DFT results

formula; space group; case; theory; result; expt.
BiTeCl; P63mc; +2% biaxial strain in the (0001) plane; r2SCAN+rVV10; computed band gap 1.31 eV; unstrained BiTeCl (polar hexagonal layered, P63mc): band gap = 0.7 eV (optical spectroscopy)
NiSi2 (nickel disilicide); Fm-3m, #225; -3% strain along the [110] axis, no transverse cell relaxation; PBEsol; lowest optical phonon at the zone centre (negative if imaginary) 315.9 cm⁻¹; -
one-dimensional long-period superstructure Cu3Pd; P4/mmm, #123; -; PBE; density of states within about 0.4 eV of the Fermi level 0.280 states/eV per atom; -
FeO3Zn2; C2/c, #15; -; PBE+U; net magnetic moment 0.00 μB/atom; -